| compound | space group | functional | cell volume per atom [A^3/atom] | experimental value |
|---|---|---|---|---|
| CsCo(SO4)2 | P-1 | r2SCAN+U | 15.1 | - |
| Rb₂SeCl₆ | Fm3̄m | r2SCAN+rVV10 | 27.1 | volume = 27.59 Å³/atom (diffraction) |
| double perovskite WZnBa₂O₆ | - | PBE | 13.8 | volume = 13.37 Å³/atom (diffraction) |
| SrHfB₂O₆ | R3̄ | r2SCAN | 12.1 | - |